Computed values

At the r2SCAN meta-GGA level, In₂GaBSb₂P₂ (Pmm2) shows a lattice constant a of 3.981 Å, a lattice constant b of 8.222 Å, a lattice constant c of 5.953 Å, a density of 5.246 g/cm³ and a mean distance to the nearest neighbour of 2.366 Å.

According to vdW-DF3-opt1, BaSrI₄ (R3̄m) has a highest zone-centre vibration of the computed cell of 99.11 cm⁻¹.

At the HSE06 hybrid DFT level, In₃GaPSb₃ (R3m) (P = 0.5 GPa) shows a volume of 30.8 Å³ per atom.

According to DFT (PBEsol), ZrNbSn (I4/mmm) (+1% biaxial strain in the (110) plane) (remark: without LO-TO splitting) has a highest zone-center phonon frequency of 238 cm⁻¹.

According to PET-OMat-S (machine-learned potential), CaMn2O5 (Pmmn) (remark: without LO-TO splitting) has a highest zone-center phonon frequency of 687 cm⁻¹.

According to DFT (PBEsol), BaAl₂Se₂Te₂ (Cccm) (uniaxial strain ε = +1% along [100]) (remark: without LO-TO splitting) has a highest zone-center phonon frequency of 389 cm⁻¹.

At the MACE-MPA-0 (machine-learned potential) level, SrGaN (P4/nmm) (uniaxial strain ε = -3% along [100]) shows a volume of 19.0 Å³ per atom.

According to HSE06 hybrid DFT, LuAlTa₂O₈ (Imm2) has a formation energy of -3.10 eV per atom.

According to HSE06 hybrid DFT, iron digermanide (I4/mcm) (+2.4% biaxial strain parallel to (110)) (remark: doubtful; without LO-TO splitting) has a highest zone-center phonon frequency of 223 cm⁻¹.

According to DFT (PBEsol), MgB₂GeO₆ (R3̄) has a bulk modulus of 162 GPa.

At the r2SCAN meta-GGA level, Al₇P₅As₂ (R3m) shows a lattice constant a of 3.914 Å, a lattice constant c of 67.12 Å, a density of 2.762 g/cm³ and a mean distance to the nearest neighbour of 2.385 Å.

According to DFT (PBEsol), Rh₅Zn (Cmmm) has a lowest optical phonon at the zone centre (negative if imaginary) of 136.0 cm⁻¹.

According to HSE06+D3, Bi₂OS₂ (P4/nmm) (+3% biaxial strain parallel to (001)) has a lattice constant a of 4.045 Å, a lattice constant c of 13.65 Å, a density of 7.405 g/cm³, a mean distance to the nearest neighbour of 2.509 Å, a shortest distance from O to its first shell of neighbours of 2.355 Å and a longest distance from O to its first shell of neighbours of 2.355 Å. In experiments on unstrained Bi2OS2 (tetragonal layered, CeOBiS2 type, P4/nmm), a = 3.961, c = 13.802 Å (300 K, synchrotron powder XRD).

According to HSEsol, Ru7Pd (Im-3m) has a density of states within about 0.2 eV of the Fermi level of 1.228 states/eV per atom.

According to r²SCAN+D4, CdBiO₂I (I4mm) has a computed smallest direct gap of 2.386 eV. Experimentally, CdBiO2I (alloy, I4/mmm) has a band gap of 2.52 eV (nanostructure, optical absorption edge).

According to r2SCAN meta-GGA, BaLaPd₂P₂ (P3̄m1) has a resistivity times mean free path, ρλ (along c) of 907.0 10⁻¹⁶ Ω m².